{"compound": "hafnium nickel antimonide (Hf5NiSb3)", "space_group": "P6_3/mcm", "method": "r²SCAN", "crystal density [g cm⁻³]": 12.17, "E_compound − E_competing phases [meV/atom]": 11, "cohesive energy [eV atom⁻¹]": 5.48, "D(EF) [per eV per atom]": 0.60}
{"compound": "Sc2Cu2In intermetallic", "space_group": "P4/mbm", "system": "(111) surface plane", "method": "r²SCAN", "surface energy γ [J m-2]": 1.44}
{"compound": "copper magnesium aluminum selenide (CuMg2AlSe4)", "space_group": "I-42m", "method": "HSE06", "calculated Eg [eV]": 2.76}
{"compound": "magnesium zinc selenide (MgZnSe2)", "space_group": "Pmn2_1", "method": "r²SCAN+rVV10", "crystal density [g cm⁻³]": 4.25, "E_compound − E_competing phases [meV/atom]": 25, "cohesive energy [eV atom⁻¹]": 3.35}
{"compound": "SrMg4Ga2 intermetallic", "space_group": "Cmmm", "system": "N interstitial", "method": "revTPSS", "remark": "in a cell of 14 atoms", "E_bind (single N interstitial) [eV]": 1.14, "relaxation volume of one N interstitial [Å^3]": -7.8}
{"compound": "Cu2CdGeTe4", "space_group": "I-42m", "method": "HSE06", "formation energy [eV atom⁻¹]": -0.30}
{"compound": "ErBi2O4Cl", "space_group": "P4/mmm", "method": "r²SCAN for the defects, against the other code's G0W0 band edges", "p-type pinning energy E_pin(p) − E_VBM(G₀W₀) [eV]": 1.45, "n-type pinning energy below the G0W0 conduction band minimum [eV]": -0.77}
{"compound": "MnP-type platinum silicide", "observed": "formation enthalpy = -0.62 eV/atom (298.15 K)", "method": "r²SCAN", "formation energy [eV atom⁻¹]": -0.69}
{"compound": "dysprosium indium germanide (Dy2InGe2)", "space_group": "P4/mbm", "method": "r²SCAN", "bulk elastic modulus [GPa]": 76}
{"compound": "aluminum titanium vanadium nitride (AlTi2V2N3)", "space_group": "P6_3/mmc", "method": "r²SCAN+rVV10", "crystal density [g cm⁻³]": 5.18, "E_compound − E_competing phases [meV/atom]": 9, "cohesive energy [eV atom⁻¹]": 6.21, "D(EF) [per eV per atom]": 0.25}
{"compound": "hafnium tantalum carbide (HfTa2C2)", "space_group": "Immm", "method": "PBEsol", "bulk elastic modulus [GPa]": 231}
{"compound": "LaIr4In6 intermetallic", "space_group": "P-6m2", "method": "r²SCAN", "crystal density [g cm⁻³]": 11.81, "E_compound − E_competing phases [meV/atom]": 23, "cohesive energy [eV atom⁻¹]": 4.65, "D(EF) [per eV per atom]": 0.40}
{"compound": "Hf3O3N2", "space_group": "Cmcm", "method": "derived from HSE06, and from the study of self-trapping (r²SCAN, with the carrier's self-interaction removed), with any spin-orbit correction", "calculated Eg (incl. any SOC shift) − small electron polaron level depth [eV]": 3.93}
{"compound": "calcium platinum mercury phosphide (Ca2Pt7HgP3)", "space_group": "I-4m2", "system": "(116) surface plane", "method": "r²SCAN", "E_vac − EF [eV]": 4.45}
{"compound": "rubidium silver hafnium telluride (RbAgHfTe3)", "space_group": "P2_1/m", "system": "neutral Ag vacancy defect", "method": "r²SCAN+rVV10", "total magnetic moment change ΔM upon vacancy formation [Bohr magnetons]": 0.00}
{"compound": "cadmium gallium tin nitride (CdGa2SnN4)", "space_group": "I-42m", "system": "(103) surface plane", "method": "r²SCAN", "surface energy γ [J m-2]": 1.78}